First-principles data

Task: estimate the r2SCAN+rVV10 result for Pb2ZrTiO6 (space group P4mm) (+1.2% biaxial strain in the (001) plane).
Answer: V/N 13.6 Å3/atom

Task: estimate the PBEsol result for lithium tantalate (space group Cmcm).
Answer: formation energy per atom -2.60 eV atom⁻¹
Experiment gives LiTaO3 (rhombohedral, R3c) a formation enthalpy of -1416 kJ/mol, or -2.935 eV/atom (powder, 298 K, oxide melt solution calorimetry with thermochemical cycle).

Task: estimate the revTPSS result for palladium.
Answer: density of electronic states g(E) within roughly 0.2 eV on either side of the Fermi level 2.093 states/eV per atom, mean Fermi speed 2.956 10⁵ m/s, polycrystalline shear modulus in the Voigt-Reuss-Hill approximation 55.00 GPa, aggregate Young's modulus Y (VRH) 151.6 GPa, C11 246.9 GPa and C12 187.9 GPa
As measured, it has a shear modulus of 43 GPa (polycrystal), a Young's modulus of 123 GPa (polycrystal, conventional grain size), a C11 of 227.1 GPa (fcc, 298 K) and a C12 of 175.2 GPa (280 K).

Q: What does r2SCAN give for Cs₂LaV₂O₇ (space group P1̄)?
A: The total magnetic moment per atom is 0.08 μB/atom.

Q: What does WC give for BaPbH₆ (space group R3̄m) (remark: without LO-TO splitting)?
A: The highest phonon wavenumber at q = 0 (without LO–TO splitting) is 1369 cm-1.

Q: What does PET-MAD-S 1.6 (machine-learned potential) give for Li₃In₂Bi₂ (space group C2/m)?
A: The formation energy per atom is -0.22 eV atom⁻¹.

Q: What does r2SCAN give for HfZrTi2Mo2N6 (space group Pm) (-1% biaxial strain in the (001) plane)?
A: The a-axis lattice constant is 5.363 angstrom, the unit cell dimension b is 3.037 angstrom, the lattice parameter c is 7.711 angstrom, the D_calc is 8.480 g/cc, the average distance from each atom to its closest neighbor is 2.109 angstrom and the shortest Zr nearest-neighbour distance is 2.179 angstrom.

Q: What does PBEsol give for Ge3Sb2Se3Te3 (space group C2/m) (+2.4% biaxial strain in the (001) plane, other dimensions held)?
A: The density of electronic states g(E) within roughly 0.4 eV on either side of the Fermi level is 0.298 states/eV per atom, the strain energy E_s is 11.64 meV per atom and the average in-plane stress (tensile positive) is 2.837 GPa.